With HSE06 hybrid DFT, we obtain for trigonal PtAgRbF₆ (P312) a calculated direct band gap of 4.239 eV.
Calculations on tetragonal Ta₂SiP (P4mm) (in the unit cell of W₂SiP) with HSE12s yield a calculated Eg of 0.00 eV.
Measurements on ZnMgO2 (alloy, P63mc) find a band gap of 4.5 eV (film). Calculations on hexagonal ZnMgO₂ (P6̄m2) ((101̄0) in-plane biaxial strain of +2%) with DD-RSH-CAM yield a calculated Eg of 4.54 eV.
With MACE-MPA-0+D3(BJ) (machine-learned potential), we obtain for hexagonal NbKS₂ (P6̄m2) (remark: without LO-TO splitting) a highest-frequency Γ mode without LO–TO splitting of 400 cm⁻¹.
Calculations on trigonal Zr₂N₂S (P3̄m1) (-0.8% strain applied along the [0001] axis) with M06-2X yield a calculated direct band gap of 5.255 eV.
Calculations on tetragonal Pt₂TiCaGe (I4̄m2) with revTPSS yield a cell volume per atom of 18.7 Å^3/atom.
Calculations on orthorhombic MgLi₂I₄ (Cmmm) with r2SCAN meta-GGA yield a crystallographic density Dx of 4.171 g/cc, an average distance from each atom to its closest neighbor of 2.955 angstrom, a lattice parameter a of 8.553 angstrom, a unit cell dimension b of 12.04 angstrom, a c-axis length of 4.220 angstrom and a ⟨d⟩ from the Mg site to its 6 NNs of 2.938 angstrom.
Calculations on 1T-TaS₂ (+1.2% strain applied along the [112̄0] axis) with r²SCAN+D3(BJ) yield a softest optical mode frequency at q = 0 (negative if unstable) of 220.9 cm⁻¹.